{"formula": "Mg4CsAs3", "sg": "P4/mmm", "xc": "PET-OMAD-S (machine-learned potential)", "remark": "without LO-TO splitting", "ω_max(Γ) [cm-1]": 299}
{"formula": "LiNbO3-type zinc metatitanate", "case": "ε = +1.6% along [1-100], all other strain components zero", "xc": "r2SCAN", "minimum optical phonon frequency ω_min at the Γ point (imaginary modes negative) [cm-1]": 122.0, "average high-frequency dielectric constant": 5.499, "n_avg (long-wavelength limit, mean over directions)": 2.345}
{"formula": "CuPtHf4", "sg": "P4/mmm", "xc": "r2SCAN", "density ρ [g/cm3]": 14.19, "average nearest-neighbour interatomic distance [angstrom]": 2.850, "cell parameter a [angstrom]": 3.246, "c [angstrom]": 10.81, "Pt-site bond length averaged over the 12 nearest neighbours [angstrom]": 2.986}
{"formula": "SnAs2S2Te2", "sg": "R3m", "case": "fixed SnSb2S2Te2 cell", "xc": "r²SCAN+rVV10", "computed bandgap [eV]": 0.00}
{"formula": "Bi2AuNi", "sg": "P-3m1", "xc": "LDA", "computed bandgap [eV]": 0.00}
{"formula": "La4O4TeS", "sg": "Cmmm", "xc": "HSE06", "polycrystalline transverse sound velocity [km/s]": 2.155, "elastic Debye temperature θD [K]": 260.3}
{"formula": "Al4ScY", "sg": "F-43m", "xc": "MACE-MPA-0 (machine-learned potential)", "remark": "without LO-TO splitting", "ω_max(Γ) [cm-1]": 374}
{"formula": "TiScN2", "sg": "R-3m", "xc": "HSE06", "mean density of states in a window of roughly ±0.2 eV centred on EF [states/eV per atom]": 0.248, "mean Fermi velocity ⟨vF⟩ [10⁵ m/s]": 7.190}
{"formula": "MgZn3Se3Te", "sg": "P3m1", "xc": "PBEsol", "hole effective mass mh* harmonically averaged over directions [mₑ]": 0.267, "Hill-averaged shear modulus GH [GPa]": 22.08, "polycrystalline Young's modulus (Hill) [GPa]": 58.46, "elastic stiffness c11 [GPa]": 86.95, "elastic stiffness c12 [GPa]": 42.32}
{"formula": "In3Al2N5", "sg": "I-4m2", "xc": "PBEsol", "formation energy [eV atom⁻¹]": -0.52}
{"formula": "zinc blende beryllium selenide", "case": "+1.6% (110) biaxial strain, out-of-plane dimension fixed", "xc": "HSE06", "computed bandgap [eV]": 3.51, "experiment": "unstrained BeSe (F-43m): band gap 4.2 eV"}
{"formula": "Bi2Mg2NaK", "sg": "P4mm", "xc": "PBEsol", "Hill-averaged shear modulus GH [GPa]": 11.98, "polycrystalline Young's modulus (Hill) [GPa]": 30.55, "elastic stiffness c11 [GPa]": 53.85, "elastic stiffness c12 [GPa]": 7.10, "elastic stiffness c13 [GPa]": 13.61}
{"formula": "Mg2SrH6", "sg": "P-31m", "case": "(11-20) biaxial strain, ε = -1.5%", "xc": "PBEsol", "volume per atom [Å3/atom]": 12.6}
{"formula": "Zn3S2Te", "sg": "I-4m2", "case": "(001) biaxial strain, ε = +3.6%", "xc": "PBEsol", "computed lowest direct bandgap [eV]": 1.214}
{"formula": "PbMg2S3", "sg": "P-3m1", "xc": "LDA", "remark": "doubtful: it includes the strain energy of another functional's geometry", "formation energy [eV atom⁻¹]": -1.29}
{"formula": "Ru3Ti2Zr", "sg": "P4/mmm", "xc": "PBEsol", "remark": "without LO-TO splitting", "ω_max(Γ) [cm-1]": 344}
{"formula": "CrGa2N3", "sg": "C2/m", "xc": "r2SCAN", "Hill-averaged shear modulus GH [GPa]": 169.0, "polycrystalline Young's modulus (Hill) [GPa]": 414.4, "maximum zone-centre vibrational frequency of the computational cell [cm-1]": 662.8, "maximum local spin moment [μB]": 2.601, "Poisson's ratio νH in the Hill approximation": 0.227, "longitudinal sound speed in the polycrystalline material [km/s]": 8.281}
{"formula": "Nb3Mn2Fe", "sg": "P4/mmm", "xc": "MACE-MPA-0 (machine-learned potential)", "elastic stiffness c44 [GPa]": 64.48, "Poisson's ratio νH in the Hill approximation": 0.342, "longitudinal sound speed in the polycrystalline material [km/s]": 6.027, "polycrystalline transverse sound velocity [km/s]": 2.954, "elastic Debye temperature θD [K]": 405.4}
{"formula": "LiCuS", "sg": "P63/mmc", "xc": "r2SCAN", "formation energy [eV atom⁻¹]": -0.81}
{"formula": "2H-molybdenum ditelluride", "sg": "P63/mmc", "case": "-1.5% axial strain in the [0001] direction", "xc": "HSE06", "computed lowest direct bandgap [eV]": 1.388, "experiment": "unstrained MoTe2 (P63/mmc): smallest direct gap 1.06 eV (spectroscopic ellipsometry)"}
{"formula": "InClBr2", "sg": "P1", "xc": "SOGGA11", "computed lowest direct bandgap [eV]": 3.635}
{"formula": "Sr2Ba4Te5S", "sg": "Cm", "xc": "PET-OMat-S (machine-learned potential)", "Hill-averaged shear modulus GH [GPa]": 18.01, "polycrystalline Young's modulus (Hill) [GPa]": 45.26, "maximum zone-centre vibrational frequency of the computational cell [cm-1]": 163.8, "E_mix (ref. Ba2SrS3 and Ba2SrTe3, both P-3m1) [meV per atom]": 23.50, "Poisson's ratio νH in the Hill approximation": 0.256, "longitudinal sound speed in the polycrystalline material [km/s]": 3.392}
{"formula": "RuLiF6", "sg": "R-3", "xc": "HISS", "minimum optical phonon frequency ω_min at the Γ point (imaginary modes negative) [cm-1]": 54.94}
{"formula": "Ag2SiSe3", "sg": "Imm2", "xc": "PBEsol", "minimum optical phonon frequency ω_min at the Γ point (imaginary modes negative) [cm-1]": 20.07}